DFT results

Calculations on ZrPdPb2 (P4/nmm) with PET-MAD-S 1.6 (machine-learned potential) yield an atomic volume of 22.5 Å³/atom.
With DFT-PBEsol, we obtain for LaFeO₃ (lanthanum iron oxide) (Pnma, no. 62) (+1.5% biaxial strain in the (010) plane) an atomic volume of 11.4 Å³/atom. In experiments on unstrained LaFeO3 (Pnma), the volume is 12.11 Å³/atom (diffraction).
With PET-MAD-S 1.6 (machine-learned potential), we obtain for Cd4 S1 Te3 (P4̄m2, no. 115) an atomic volume of 32.5 Å³/atom.
Calculations on As1 B3 N1 P1 (Cm, no. 8) (at 2.5 GPa) with MACE-MPA-0 (machine-learned potential) yield an atomic volume of 10.5 Å³/atom.
Calculations on Al2 N3 Sc1 (P3m1, no. 156) with PET-MAD-S 1.6 (machine-learned potential) yield an atomic volume of 11.7 Å³/atom.
Calculations on Ge1 Pb2 Sn1 (P3m1, no. 156) with DFT-PBE yield an atomic volume of 36.6 Å³/atom.
Calculations on Ga3 In1 Te4 (P3m1, no. 156) with PBE+D3(BJ) yield an atomic volume of 31.1 Å³/atom.
Calculations on MnAs (Pnma) with DFT-PBEsol yield an atomic volume of 13.6 Å³/atom.
Calculations on Al4 As1 P3 (R3̄m, no. 166) with GFN1-xTB (tight binding) yield an atomic volume of 17.1 Å³/atom.
Calculations on Bi₂Te₃ (dibismuth tritelluride) (R3̄m, no. 166) (+1.2% biaxial strain in the (0001) plane) with PBE+D3 yield an atomic volume of 34.8 Å³/atom. Experiment gives unstrained Bi2Te3 (R-3m) a volume of 33.87 Å³/atom (diffraction).
With PW91, we obtain for Nb1 Se8 Ta2 W1 (P2/m, no. 10) an atomic volume of 22.1 Å³/atom.
Calculations on La2 Mg1 Ni9 (R3m, no. 160) with DFT-PBE yield an atomic volume of 14.5 Å³/atom.
Calculations on Cr4 Fe1 Mn1 S8 (F4̄3m, no. 216) (-2% uniaxial strain along [110]) with SevenNet-0 (machine-learned potential) (remark: not the ground state) yield an atomic volume of 17.7 Å³/atom.
Calculations on Hf1 S4 Ti1 (P3̄m1, no. 164) with DFT (LDA) yield an atomic volume of 19.0 Å³/atom.
Calculations on O6 Si2 Sn1 (C2, no. 5) with DFT-PBEsol yield an atomic volume of 14.1 Å³/atom.
With PET-OMAD-S (machine-learned potential), we obtain for Li2 O6 Sb1 Ta1 (P4/m, no. 83) (at 3 GPa) an atomic volume of 11.0 Å³/atom.
With MACE-MPA-0 (machine-learned potential), we obtain for Ni6CSn2 (P-62m) an atomic volume of 12.4 Å³/atom.
Calculations on In1 O3 Sc1 (P6₃/mmc, no. 194) with PET-OMat-S (machine-learned potential) yield an atomic volume of 13.3 Å³/atom.
With MEAM (force field), we obtain for MnNi3 (Pm-3m) (-0.8% biaxial strain in the (110) plane) an atomic volume of 11.2 Å³/atom. In the lab, unstrained MnNi3 (Pm-3m) shows a volume of 11.60 Å³/atom (diffraction).
Calculations on cubic CaTiO3 (Pm-3m) with PBEsol+U yield an atomic volume of 11.6 Å³/atom. Experiment gives CaTiO3 (Pnma) a volume of 11.17 Å³/atom (298 K, diffraction).
With DFT-PBEsol, we obtain for cubic perovskite potassium metaniobate (at 6 GPa) an atomic volume of 12.3 Å³/atom. Experiment gives KNbO3 (P4mm) at ambient pressure a volume of 12.98 Å³/atom (diffraction).
With DFT-PBEsol, we obtain for Ag2 Hg1 O4 Ti1 (P3̄m1, no. 164) an atomic volume of 13.7 Å³/atom.
With PBE+D3(BJ), we obtain for Hf2 Se10 Ta2 Ti1 (P3m1, no. 156) (+0.5% biaxial strain in the (0001) plane) an atomic volume of 22.3 Å³/atom.
With PET-OMat-S+D3(BJ) (machine-learned potential), we obtain for Al2 B1 Ga2 P5 (R3m, no. 160) (-1.5% uniaxial strain along [11-20]) an atomic volume of 18.3 Å³/atom.
Calculations on Bi4 Ge1 Te7 (P3̄m1, no. 164) (-3% biaxial strain in the (0001) plane) with DFT (LDA) yield an atomic volume of 30.6 Å³/atom.
Calculations on Ca3 Ge1 Se4 (Pmmm, no. 47) with MACE-MPA-0 (machine-learned potential) yield an atomic volume of 25.8 Å³/atom.
Calculations on Al2 Ga1 Lu1 O6 (R3, no. 146) with DFT-PBEsol yield an atomic volume of 9.9 Å³/atom.
Calculations on simple cubic elemental antimony with DFT-r2SCAN yield an atomic volume of 29.4 Å³/atom. Experimentally, it has a volume of 31.55 Å³/atom (diffraction).
With SevenNet-0 (machine-learned potential), we obtain for Li1 Mn2 S4 (Fd3̄m, no. 227) an atomic volume of 17.1 Å³/atom.
With SevenNet-l3i5 (machine-learned potential), we obtain for beta1-Cu₃Al (Fm3̄m, no. 225) an atomic volume of 12.4 Å³/atom.
With MACE-MPA-0 (machine-learned potential), we obtain for Al1 Bi1 La1 O6 Sc1 (I4̄, no. 82) an atomic volume of 12.2 Å³/atom.
With DFT-PBEsol, we obtain for Pb3 Si1 (R3m, no. 160) an atomic volume of 35.4 Å³/atom.